Calculated properties

Formula; Symmetry; Case; expt.; Method; Computed band gap [eV]
In4N3As; Amm2, #38; -; -; LAK; 0.00
wurtzite ZnO; P63mc; +2% uniaxial strain along [1-100], other dimensions held; unstrained ZnO (P63mc): band gap = 3.37 eV (powder, 10 K, photoluminescence); HSE06@PBE; 2.61